Simulation summary

formula, space group, case, experiment, theory, remark, result
MgHf3N4, Pm-3m, -, -, PET-OMAD-S (machine-learned potential), without LO-TO splitting, maximum zone-center phonon frequency (no LO-TO splitting) 538 cm-1
BaMg2InGa, I4mm, -, -, AM05, -, enthalpy of formation -0.31 eV/atom
CdZn4STe4, I-4, -, -, DFT-PBEsol, without LO-TO splitting, maximum zone-center phonon frequency (no LO-TO splitting) 283 cm-1
Ga3AlN2Sb2, R3m, -, -, r2SCAN+SOC, doubtful, electronic DOS in a window of about ±0.2 eV centered on the Fermi energy 0.232 states/eV per atom
Y3N2, R-3m, -, -, HISS, -, electronic DOS in a window of about ±0.2 eV centered on the Fermi energy 0.491 states/eV per atom
LaYCd2, Fm-3m, -, -, DFT (r2SCAN), -, enthalpy of formation -0.37 eV/atom
SnS, Pnma, +2.4% uniaxial strain along [001], -, DFT-PBEsol, -, energy relative to the unstrained structure 0.842 meV/atom; longitudinal stress in uniaxial tension (+) or compression (−) 0.550 GPa
SrPdAl3, I4mm, -, -, r2SCAN-L, -, V/N 20.8 Å³ per atom
scheelite-type yttrium vanadate, -, -, "a = 5.032, c = 11.233 Å (powder, synchrotron X-ray diffraction); YVO4 (zircon type, I41/amd): density 4.25 g/cm³ (synthetic)", DFT (r2SCAN), -, density 4.770 g/cm3; average nearest-neighbour interatomic distance 1.832 Å; lattice parameter a 5.034 Å; lattice constant c 11.20 Å; smallest separation between any vanadium atom and another atom 1.727 Å
GaAlSe3, R3c, at the lattice parameters of GaAlS3, -, DFT (r2SCAN), -, theoretical band gap 1.30 eV
BaTa2As2O11, R-3m, "+2.4% biaxial strain parallel to (11-20), zero out-of-plane strain", -, GW (G₀W₀@HSE06), -, theoretical band gap 5.06 eV
BaLaZn2Si2, P-3m1, -, -, hybrid DFT (HSE06), -, bulk modulus K 60 GPa
BaLi3, Pmmm, -, -, DFT-PBEsol, -, V/N 29.8 Å³ per atom
Al2BiSbTe4, P2/m, at the lattice parameters of Al2BiAsTe4, -, DFT (r2SCAN), -, average nearest-neighbour interatomic distance 2.915 Å; mean Sb-site bond distance (CN = 6) 3.173 Å
SrIn3, R-3m, -, -, vdW-DF-cx, doubtful: it relaxed to a cell whose proportions differ from the given one's by over 8%, lowest zone-center optical phonon frequency (negative if imaginary) 57.89 cm-1
Zr3C, R-3c, -, -, AM05, -, V/N 18.4 Å³ per atom
K2AuBr2Cl2, Cmmm, -, -, DFT (r2SCAN), without LO-TO splitting, maximum zone-center phonon frequency (no LO-TO splitting) 261 cm-1
LaCoH6, R-3m, -, -, TPSS, -, theoretical minimum direct energy gap 1.925 eV
2H-YCuO2, P63/mmc, +1% biaxial strain in the (0001) plane, "unstrained YCuO2 (P63/mmc): a = 3.522, c = 11.42 Å (powder)", DFT (r2SCAN), -, lattice parameter a 3.568 Å; lattice constant c 11.26 Å; density 4.935 g/cm3; average nearest-neighbour interatomic distance 1.928 Å; shortest bond length from O to its first coordination sphere 1.807 Å; first-shell O bond distance (max.) 1.807 Å
Rb2AuCl, Cmcm, -, -, WC, -, lowest zone-center optical phonon frequency (negative if imaginary) 23.24 cm-1
LaYAl2, P4/mmm, -, -, r2SCAN+SOC, -, V/N 25.5 Å³ per atom
RhCu2Al, P4/mmm, -, -, PET-OMAD-S (machine-learned potential), -, V/N 12.4 Å³ per atom
Ti6MoWGe4, C2/m, -, -, HSE12s, -, theoretical band gap 0.00 eV
WMoIrRh, Pmmm, -, -, HISS, -, electronic DOS in a window of about ±0.2 eV centered on the Fermi energy 0.330 states/eV per atom; mean magnitude of the group velocity on the Fermi surface 9.326 10⁵ m/s
AgGaO2, I-42d, -, AgGaO2 (Pna21): band gap 2.19 eV (powder), v2-sregTM, -, theoretical minimum direct energy gap 0.265 eV
Al2AsP, C222, -, -, revTPSS, -, V/N 21.7 Å³ per atom
In2GaAlP4, Cm, "-3.6% biaxial strain parallel to (100), zero out-of-plane strain", -, DFT (LDA), -, energy relative to the unstrained structure 38.65 meV/atom; average of the two in-plane principal stresses (tension taken as positive) -8.129 GPa
orthorhombic magnesium silicon nitride, Pna21, -, -, r2SCAN+D3(BJ), -, enthalpy of formation -1.43 eV/atom
HgZn7S6Se2, P3m1, -, -, hybrid DFT (HSE06), -, theoretical minimum direct energy gap 2.040 eV; hole effective mass (harmonic mean over directions) 0.551 m0
LiZnAsO4, I-4, at the lattice parameters of LiZnPO4, -, DFT (r2SCAN), -, lowest zone-center optical phonon frequency (negative if imaginary) 167.8 cm-1
Bi2S2Se, Immm, -, -, r2SCAN+D4, doubtful, electron effective mass 0.19 m0
RbBa2TlI6, R3, -, -, PET-MAD-S 1.6 (machine-learned potential), -, enthalpy of formation -1.86 eV/atom